DFT results

HSE06 hybrid DFT run on Hf5CoZn4(110) slab [P4/mmm], 9.1 Å film finished: density of states N(E) averaged over approximately E_F ± 0.2 eV = 0.522 states/eV per atom
HSEsol run on GdNbO4(110) slab [C2/c], 4.8 Å film finished: CBM depth below vacuum = 1.68 eV
HSE06 hybrid DFT run on Hg2Zn3Se2Te3(11-20) slab [R3m], 8.6 Å film finished: average distance from each atom to its closest neighbor = 2.538 Å, separation of the film's two opposite outermost atomic planes = 6.982 Å, shortest nearest-neighbor distance = 2.403 Å
HSE06 hybrid DFT run on Fe2Nb2O7(010) slab [C2/m], 4.0 Å film finished: computed E_gap = 2.75 eV
HSE06+D3(BJ) run on alpha-As2Te3 [C2/m], cadmium dopant on an arsenic site (6-fold site), 1 in 12 finished: computed largest eigenvalue gap in the neighborhood of the Fermi level = 0.820 eV, computed E_LUMO − E_HOMO = 0.000 eV; vs measured: undoped As2Te3 (monoclinic, C2/m): band gap = 1.0 eV (0 K)
SCAN+rVV10 run on CsClF2(010) slab [Pnnm], 7.6 Å film finished: computed E_gap = 4.55 eV
GGA-PBEsol run on Cr4Fe [C2/m], (100) surface, 11.5 Å film finished: magnetization M = 0.49 μB per atom
GGA-PBEsol run on AuBi2As [R3m], tin dopant on a bismuth site (site 1 of 2), 12.5% Sn finished: density of states N(E) averaged over approximately E_F ± 0.4 eV = 0.457 states/eV per atom
r2SCAN meta-GGA run on Cu3SbS4 [Pmn21], Nb substituting for Sb, 1 in 4 finished: density of states N(E) averaged over approximately E_F ± 0.4 eV = 0.181 states/eV per atom
r2SCAN meta-GGA run on Ba2SrV2O8 [R-3m] finished: electron band mass = 2.06 m₀
AM05 run on Cu2GeS3 [Fdd2], phosphorus dopant on a sulfur site (site 1 of 3), 1 in 12 finished: computed E_LUMO − E_HOMO = 0.000 eV
GGA-PBEsol run on HoH3O3 [P63/m], neutral missing holmium atom, 28-atom cell finished: mean radial displacement of the defect's first coordination shell (positive outward) = -0.215 Å, maximum change in position of a host atom = 0.708 Å
GGA-PBEsol run on ordered Sn0.1875Ge0.1875Si0.625 [Cm], neutral tin interstitial, 32-atom cell, from the pure elements finished: formation energy E_f = 2.30 eV
r2SCAN meta-GGA run on SrMg2Ti2O7 [Imm2], neutral strontium interstitial, 24-atom cell finished: maximum change in position of a host atom = 1.229 Å
GGA-PBEsol run on WCrO4(010) slab [Cmmm], 10.0 Å film (remark: not the ground state) finished: magnetization M = 0.53 μB per atom
r2SCAN meta-GGA run on Zr4AuAg [P4/mmm] finished: cell volume per atom = 21.2 Å3/atom
HSE06 hybrid DFT run on LaZnIn [P63mc], Cd substituting for Zn, 1 in 8 finished: density of states N(E) averaged over approximately E_F ± 0.4 eV = 0.187 states/eV per atom
GGA-PBEsol run on MgHg2ZnS4 [R3m], indium dopant on a zinc site, 1 in 4 (remark: doubtful) finished: substitution energy E_sub = 0.86 eV
GGA-PBEsol run on GaAl4N5 [Cm], neutral N vacancy (site 2 of 5), 50-atom cell, from the pure elements finished: formation energy E_f = 4.68 eV
HSE06 hybrid DFT run on CaTiF6, (001) thin film, about 8 Å thick finished: computed minimum direct band gap = 7.039 eV
r2SCAN meta-GGA run on HfZrZn4 [Immm] finished: length of lattice vector a = 4.269 Å, b lattice parameter = 6.368 Å, lattice constant c = 7.397 Å, density = 8.774 g/cc, average distance from each atom to its closest neighbor = 2.613 Å, shortest nearest-neighbor distance = 2.466 Å
r2SCAN meta-GGA run on Pd5HgSe [P4/mmm] finished: length of lattice vector a = 4.037 Å, lattice constant c = 7.120 Å; vs measured: a = 4.013, c = 7.039 Å (powder XRD)
GGA-PBEsol run on L12 Fe3Pt [Pm-3m], cobalt dopant on an iron site, 1 in 24 finished: substitution energy E_sub = -0.19 eV
r2SCAN meta-GGA run on ordered BaSe0.5Te0.5(100) slab [Pmmn], 11.9 Å film finished: computed minimum direct band gap = 1.743 eV